Simulation summary

Si2AsH4 in R-3, No. 148, (02-21)-oriented surface | r2SCAN meta-GGA | surface energy γ: 0.17 J/m2
MgGaGeN3 in P3m1 | r2SCAN meta-GGA | magnetic moment: 0.00 μ_B/atom
GeAsS3F in C2/m | HSE06+D3 | theoretical direct gap E_g^dir: 3.13 eV | theoretical fundamental gap including spin–orbit effects: 2.93 eV | ρ_calc: 3.28 g/cm3 | energy above the convex hull of competing phases: 50 meV/atom
Pd5SnTe2 in I4/mmm, No. 139, (001)-oriented surface | r2SCAN meta-GGA | surface energy γ: 0.17 J/m2
Zn4PS2Br in I-4, No. 82 | r2SCAN meta-GGA | ρ_calc: 4.27 g/cm3 | energy above the convex hull of competing phases: 15 meV/atom | E_coh: 2.82 eV per atom
CaAl2O4 in Fd-3m, No. 227 | r2SCAN meta-GGA | volume: 10.8 Å^3/atom; vs experimental value: CaAl2O4 (P21/c): volume = 12.76 Å³/atom (diffraction)
Pt8Be in I4/mmm, (411) surface | r2SCAN meta-GGA | work function Φ: 5.45 eV
Ba4GeSe2 in I-42d, No. 122 | r2SCAN meta-GGA | K_0: 28 GPa
Pt5SnSi in P4/mmm, No. 123 | r2SCAN meta-GGA | magnetic moment: 0.00 μ_B/atom
Cu3TiO4 in P2/m, No. 10, (010)-oriented surface | r²SCAN+U | surface energy γ: 0.95 J/m2
Be3Ge2SiAs6 in Fdd2 | r²SCAN+rVV10 | magnetic moment: 0.00 μ_B/atom
La3Ga3Mo2O12 in P1, No. 1 | HSE06 hybrid DFT | theoretical band gap: 1.30 eV